Simulation summary

According to SevenNet-l3i5 (machine-learned potential), ordered In0.4Ga0.4Al0.2As (space group Cm, monoclinic) has a shear modulus (Hill average) of 26.75 GPa, a Young's modulus (Hill average) of 68.99 GPa and a highest zone-centre vibration of the computed cell of 331.0 cm⁻¹.
At the GGA-PBEsol level, ordered Cd0.25Zn0.75O (space group Amm2, orthorhombic) shows a shear modulus (Hill average) of 26.98 GPa and a Young's modulus (Hill average) of 75.29 GPa.
According to PET-OMAD-S (machine-learned potential), Al3PAs2 (space group Cm, monoclinic) has a shear modulus (Hill average) of 37.45 GPa, a Young's modulus (Hill average) of 95.78 GPa, a Poisson's ratio (Hill average) of 0.279, a Vickers hardness (empirical estimate) of 5.654 GPa, a longitudinal speed of sound in a polycrystal of 6.095 km/s and a transverse speed of sound in a polycrystal of 3.375 km/s.
At the PET-MAD-S 1.6+D3(BJ) (machine-learned potential) level, ordered In0.75Ga0.25Se (space group P1, triclinic) (remark: doubtful: it relaxed to a cell whose proportions differ from the given one's by over 8%) shows a shear modulus (Hill average) of 16.91 GPa, a Young's modulus (Hill average) of 42.44 GPa, a highest zone-centre vibration of the computed cell of 244.5 cm⁻¹ and a Poisson's ratio (Hill average) of 0.255.
At the MACE-MPA-0 (machine-learned potential) level, La4Hf3ZrO14 (space group R-3m) shows a shear modulus (Hill average) of 86.40 GPa, a Young's modulus (Hill average) of 221.6 GPa, a highest zone-centre vibration of the computed cell of 717.7 cm⁻¹, an energy of mixing from La2Zr2O7 and La2Hf2O7 in the Fd-3m structure of -0.649 meV/atom, a Poisson's ratio (Hill average) of 0.282 and a longitudinal speed of sound in a polycrystal of 6.221 km/s.
According to PET-OMAD-S (machine-learned potential), ordered PdSi0.5Ge0.5 (space group Pmc21, orthorhombic) has a shear modulus (Hill average) of 52.40 GPa, a Young's modulus (Hill average) of 140.5 GPa, a highest zone-centre vibration of the computed cell of 344.1 cm⁻¹, an energy of mixing from PdGe and PdSi in the Pnma structure of 13.57 meV/atom, a Poisson's ratio (Hill average) of 0.341 and a longitudinal speed of sound in a polycrystal of 5.024 km/s.
According to PET-OMat-S (machine-learned potential), CuNi2Ru2 (space group C2/m, monoclinic) has a shear modulus (Hill average) of 98.21 GPa and a Young's modulus (Hill average) of 254.0 GPa.
At the PET-MAD-S 1.6 (machine-learned potential) level, Mo4Nb3 (space group C2/m, monoclinic) shows a shear modulus (Hill average) of 63.96 GPa and a Young's modulus (Hill average) of 168.6 GPa.
At the PET-OMAD-S (machine-learned potential) level, Sn5SiGe6 (space group P31m, trigonal) shows a shear modulus (Hill average) of 26.19 GPa, a Young's modulus (Hill average) of 67.34 GPa, a highest zone-centre vibration of the computed cell of 354.2 cm⁻¹, an energy of mixing from SiGe and SnGe in the P63mc structure of 7.262 meV/atom, a Poisson's ratio (Hill average) of 0.285 and a Vickers hardness (empirical estimate) of 3.955 GPa.
According to PET-MAD-S 1.6 (machine-learned potential), rocksalt indium monoselenide has a shear modulus (Hill average) of 21.88 GPa, a Young's modulus (Hill average) of 57.57 GPa, an elastic constant C11 of 86.74 GPa, an elastic constant C12 of 34.55 GPa, an elastic constant C44 of 19.45 GPa and a Poisson's ratio (Hill average) of 0.315.
At the PET-MAD-S 1.6 (machine-learned potential) level, AuAgMg2 (space group P4/mmm, tetragonal) shows a shear modulus (Hill average) of 30.67 GPa, a Young's modulus (Hill average) of 81.35 GPa, a Poisson's ratio (Hill average) of 0.326, a longitudinal speed of sound in a polycrystal of 3.778 km/s, a transverse speed of sound in a polycrystal of 1.920 km/s and an elastic Debye temperature of 246.1 K.
According to PET-OMat-S (machine-learned potential), NiFe3Si2 (space group Amm2, orthorhombic) has a shear modulus (Hill average) of 53.56 GPa, a Young's modulus (Hill average) of 145.4 GPa and a highest zone-centre vibration of the computed cell of 369.1 cm⁻¹.
At the PET-OMat-S (machine-learned potential) level, ordered MgSn0.5Si0.5N2 (space group Pc, monoclinic) shows a shear modulus (Hill average) of 77.24 GPa, a Young's modulus (Hill average) of 195.4 GPa, a highest zone-centre vibration of the computed cell of 810.3 cm⁻¹, a Poisson's ratio (Hill average) of 0.265, a longitudinal speed of sound in a polycrystal of 7.616 km/s and a transverse speed of sound in a polycrystal of 4.305 km/s.
At the GGA-PBEsol level, Sn3CaSeS3 (space group P4/mmm, tetragonal) shows a shear modulus (Hill average) of 31.17 GPa, a Young's modulus (Hill average) of 79.66 GPa, a highest zone-centre vibration of the computed cell of 219.8 cm⁻¹ and an energy of mixing from CaSn3Se4 and CaSn3S4 in the Pm-3m structure of 13.18 meV/atom.
At the MACE-MPA-0 (machine-learned potential) level, Nb2Ta2C3 (space group R3m, rhombohedral) shows a shear modulus (Hill average) of 77.89 GPa, a Young's modulus (Hill average) of 214.8 GPa, an elastic constant C11 of 516.9 GPa, an elastic constant C12 of 212.6 GPa, an elastic constant C13 of 190.2 GPa and an elastic constant C33 of 451.6 GPa.
At the EAM (force field) level, AlCu2Ti3 (space group Pmmn, orthorhombic) (remark: doubtful: it relaxed to a cell whose proportions differ from the given one's by over 8%) shows a shear modulus (Hill average) of 30.08 GPa, a Young's modulus (Hill average) of 80.40 GPa, a Poisson's ratio (Hill average) of 0.337, a longitudinal speed of sound in a polycrystal of 4.812 km/s, a transverse speed of sound in a polycrystal of 2.388 km/s and an elastic Debye temperature of 319.2 K.
At the PET-OMat-S (machine-learned potential) level, ordered Zr0.5Ti0.5Si (space group Pmc21, orthorhombic) shows a shear modulus (Hill average) of 88.35 GPa, a Young's modulus (Hill average) of 218.9 GPa and a Poisson's ratio (Hill average) of 0.239.
At the MACE-MPA-0 (machine-learned potential) level, NiCo5Mg12 (space group C222, orthorhombic) shows a shear modulus (Hill average) of 24.83 GPa, a Young's modulus (Hill average) of 65.91 GPa, a highest zone-centre vibration of the computed cell of 278.5 cm⁻¹ and an energy of mixing from Mg2Ni and Mg2Co in the P6222 structure of 3.096 meV/atom.
At the PET-OMat-S (machine-learned potential) level, CoFeP (space group P-62m, hexagonal) shows a shear modulus (Hill average) of 103.9 GPa, a Young's modulus (Hill average) of 268.4 GPa, an elastic constant C11 of 355.7 GPa, an elastic constant C12 of 169.4 GPa, an elastic constant C13 of 128.9 GPa and an elastic constant C33 of 361.9 GPa.
At the PBE+D3(BJ) level, ordered Cd0.5Zn0.5Cl2 (space group C2/m, monoclinic) shows a shear modulus (Hill average) of 11.21 GPa and a Young's modulus (Hill average) of 28.98 GPa.
Measurements on PbSe (Fm-3m) find a shear modulus of 25.3 GPa (300 K, ultrasonic pulse-echo), a Young's modulus of 65.2 GPa (300 K, ultrasonic pulse-echo), a C11 of 123.7 GPa (300 K), a C12 of 19.3 GPa (300 K), a C44 of 15.53 GPa (cubic, single crystal, 298 K) and a Poisson's ratio of 0.28. According to rVV10+SOC, clausthalite (lead(II) selenide) has a shear modulus (Hill average) of 25.62 GPa, a Young's modulus (Hill average) of 65.33 GPa, an elastic constant C11 of 116.2 GPa, an elastic constant C12 of 14.46 GPa, an elastic constant C44 of 15.56 GPa and a Poisson's ratio (Hill average) of 0.275.
In experiments on S (Fddd), the Young's modulus is 19.5 GPa. In experiments on S (amorphous, glassy), the Poisson's ratio is 0.379 (273 K). In experiments on S (orthorhombic, Fddd), the shear modulus is 5.3 GPa (single crystal, 298 K, isotropic aggregate value). At the PET-OMat-S (machine-learned potential) level, S (space group Pm-3m) shows a shear modulus (Hill average) of 23.41 GPa, a Young's modulus (Hill average) of 64.65 GPa, an elastic constant C11 of 136.0 GPa, an elastic constant C12 of 67.24 GPa, an elastic constant C44 of 18.02 GPa and a Poisson's ratio (Hill average) of 0.381.
At the MACE-MPA-0 (machine-learned potential) level, Ni7Co2FeMn2 (space group Pm, monoclinic) shows a shear modulus (Hill average) of 98.32 GPa, a Young's modulus (Hill average) of 251.2 GPa, a highest zone-centre vibration of the computed cell of 263.3 cm⁻¹, an energy of mixing from Mn3Co2Ni7 and Fe3Co2Ni7 in the P2/m structure of 2.793 meV/atom, a Poisson's ratio (Hill average) of 0.278 and a longitudinal speed of sound in a polycrystal of 6.138 km/s.
At the SevenNet-0+D3(BJ) (machine-learned potential) level, Cs6TeSF2 (space group Fm-3m) shows a shear modulus (Hill average) of 4.05 GPa, a Young's modulus (Hill average) of 11.29 GPa and a highest zone-centre vibration of the computed cell of 208.3 cm⁻¹.
According to SevenNet-l3i5 (machine-learned potential), GaIn5PSb2As3 (space group Cm, monoclinic) has a shear modulus (Hill average) of 20.32 GPa, a Young's modulus (Hill average) of 53.11 GPa, a highest zone-centre vibration of the computed cell of 315.4 cm⁻¹ and an energy of mixing from In5GaPSb5 and In5GaPAs5 in the Cm structure of -2.209 meV/atom.
At the PET-OMat-S+D3(BJ) (machine-learned potential) level, ordered In0.5Al0.5Sb0.5As0.5 (space group P3m1, trigonal) shows a shear modulus (Hill average) of 25.19 GPa, a Young's modulus (Hill average) of 65.29 GPa, an elastic constant C11 of 89.28 GPa, an elastic constant C12 of 40.59 GPa, an elastic constant C13 of 26.98 GPa and an elastic constant C33 of 111.8 GPa.
At the PET-OMat-S (machine-learned potential) level, Sn2GeSi9 (space group Cm) shows a shear modulus (Hill average) of 46.32 GPa, a Young's modulus (Hill average) of 114.3 GPa, a highest zone-centre vibration of the computed cell of 461.9 cm⁻¹, an energy of mixing from GeSi3 and SnSi3 in the R3m structure of -0.376 meV/atom, a Poisson's ratio (Hill average) of 0.234 and a Vickers hardness (empirical estimate) of 6.994 GPa.
At the SevenNet-l3i5 (machine-learned potential) level, AlIn3PAs3 (space group Amm2) shows a shear modulus (Hill average) of 27.42 GPa, a Young's modulus (Hill average) of 70.77 GPa, an energy of mixing from In4PAs3 and Al4PAs3 in the Amm2 structure of 8.586 meV/atom, a Poisson's ratio (Hill average) of 0.291, a Vickers hardness (empirical estimate) of 4.140 GPa and a longitudinal speed of sound in a polycrystal of 4.412 km/s.
According to GFN1-xTB (tight binding), PbGeSi4N8 (space group Pm, monoclinic) has a shear modulus (Hill average) of 63.37 GPa, a Young's modulus (Hill average) of 166.2 GPa and a highest zone-centre vibration of the computed cell of 874.2 cm⁻¹.
According to MACE-MPA-0+D3(BJ) (machine-learned potential), W2MoS3Se3 (space group Cm) has a shear modulus (Hill average) of 42.15 GPa, a Young's modulus (Hill average) of 104.2 GPa and a Poisson's ratio (Hill average) of 0.236.
At the MACE-MPA-0 (machine-learned potential) level, SnNi2Pd4Ge2 (space group Pm, monoclinic) shows a shear modulus (Hill average) of 39.32 GPa, a Young's modulus (Hill average) of 108.0 GPa, a highest zone-centre vibration of the computed cell of 257.4 cm⁻¹, a Poisson's ratio (Hill average) of 0.374, a longitudinal speed of sound in a polycrystal of 4.450 km/s and a transverse speed of sound in a polycrystal of 1.997 km/s.
At the PET-OMat-S (machine-learned potential) level, Zn2RuFe3Ge2 (space group I4mm, tetragonal) shows a shear modulus (Hill average) of 44.22 GPa, a Young's modulus (Hill average) of 118.9 GPa and a highest zone-centre vibration of the computed cell of 268.9 cm⁻¹.